Computed values

- In4Te3 (Pnnm, orthorhombic): r2SCAN+D3 E_form -0.38 eV per atom; vs lab value: formation enthalpy -235.5 kJ/mol (powder, 298.15 K, bomb calorimetry of the reaction with Te to InTe)
- AlB2-type MgB2 (P6/mmm, hexagonal): revPBE P-wave velocity 10.7 km s⁻¹, shear wave velocity 6.66 km s⁻¹, Debye temperature 994 K; vs lab value: Debye temperature 750 K (AlB2 type, calorimetric, specific heat)
- L12 FeNi3 (Pm-3m): vdW-DF3-opt2 elastic constant C33 296 GPa, elastic constant C44 135 GPa, elastic constant C66 135 GPa; vs lab value: C44 124 GPa (298 K)
- ZrSiO4 (I41/amd, tetragonal): PBE+D3 elastic constant C33 449 GPa, elastic constant C44 103 GPa, elastic constant C66 46.2 GPa; vs lab value: C33 490 GPa (ultrasonic pulse superposition and phase comparison), C44 113.3 GPa (zircon), C66 48.5 GPa (zircon, single crystal, nonmetamict)
- α-KHF2 (I4/mcm, tetragonal): DFT-r2SCAN (remark: the highest of several in any direction) zone-center LO phonon frequency 1697 cm-1
- YFe3 (R-3m, rhombohedral): revPBE+D3 cell parameter a 5.016 Å, unit-cell parameter c 23.999 Å; vs lab value: a = 5.133, c = 24.6 Å (PuNi3 type)
- Th3Si2 (P4/mbm, tetragonal): rVV10 cell parameter a 7.928 Å, unit-cell parameter c 4.193 Å; vs lab value: a = 7.835, c = 4.154 Å (diffraction)
- scheelite-type NaIO4 (I41/a, tetragonal), based on the r²SCAN-rVV10 crystal structure: DFT-r2SCAN electronic part of the relative permittivity (ε_el) 3.07